{"formula": "In2GaAlSe6", "sg": "R3", "xc": "TPSS", "calculated bandgap [eV]": 0.00}
{"formula": "PbFCl-type BaBrF", "experiment": "band gap 8.3 eV (excitation spectrum threshold)", "xc": "HSE06@PBE", "calculated bandgap [eV]": 6.04}
{"formula": "4H-ZnS", "sg": "P63mc", "case": "-0.75% biaxial strain in the (0001) plane", "experiment": "unstrained ZnS (4H, P63mc): band gap 3.85 eV", "xc": "r2SCANh", "calculated bandgap [eV]": 3.54}
{"formula": "cubic CaHfO6PbZr", "sg": "F-43m", "xc": "WC", "calculated bandgap [eV]": 3.00}
{"formula": "GeSi2O6", "sg": "C2", "case": "+2% uniaxial strain along [001]", "xc": "GW (G0W0@PBEsol)", "calculated bandgap [eV]": 7.61}
{"formula": "orthorhombic CuSSeV", "sg": "Pmm2", "case": "(001) in-plane biaxial strain of +0.5%", "xc": "PBEsol", "calculated bandgap [eV]": 0.00}
{"formula": "monoclinic ordered Sn0.5Ge0.5S0.25Se0.75", "sg": "Pm", "case": "[001]–[100] shear strain: +0.75%", "xc": "B3LYP", "calculated bandgap [eV]": 1.79}
{"formula": "monoclinic HfO7TiY2", "sg": "Cm", "case": "P = 10 GPa", "xc": "optB88-vdW", "calculated bandgap [eV]": 2.97}
{"formula": "monoclinic Ge6SSe3Te2", "sg": "Cm", "xc": "HSE03", "calculated bandgap [eV]": 0.45}
{"formula": "hexagonal MgO3Zn2", "sg": "P63mc", "experiment": "MgO3Zn2 (alloy, P63mc): band gap 3.99 eV (film, optical transmission)", "xc": "HSE06@PBE", "calculated bandgap [eV]": 3.06}
{"formula": "FIPb", "case": "isolated sheet, +0.75% in-plane biaxial strain", "xc": "PBEsol", "calculated bandgap [eV]": 2.29}
{"formula": "CuAu-ordered Ga0.5Al0.5N", "sg": "P-4m2", "case": "(110) in-plane biaxial strain of -1.5%, no out-of-plane cell relaxation", "xc": "GW (G0W0@PBE)", "calculated bandgap [eV]": 4.07}